Computed values

Crystal & Space group & Theory & Calculated bandgap [eV] & experiment \\
\hline
AgCuHgSiSe4 & I-4, no. 82 & HSE06 & 0.86 & - \\
Ag2WO4 (silver tungsten oxide) & Pnnm, no. 58 & HSE06 & 3.33 & Ag2WO4 (Fd-3m): band gap 3.21 eV (powder, diffuse reflectance) \\
Sr2Al2SiO7 & P2_1, no. 4 & DD-RSH-CAM with spin-orbit coupling & 8.22 & Sr2Al2SiO7 (tetragonal, P-421m): optical gap 5.72 eV (powder, host absorption edge, undoped, diffuse reflectance) \\
NaTc3As2 & P6/mmm, no. 191 & r2SCAN & 0.00 & - \\
defect chalcopyrite cadmium aluminum selenide & - & r2SCAN & 2.65 & band gap 2.95 eV (single crystal, 295 K, transmittance and reflectance) \\
KCu3Te3 & R-3, no. 148 & HSE06 & 0.00 & - \\
rutile TiO2 & P42/mnm & HSE06 & 3.39 & band gap 3.0 eV (rutile) \\
La7GeP5 & C2/m, no. 12 & r²SCAN+rVV10 & 0.00 & - \\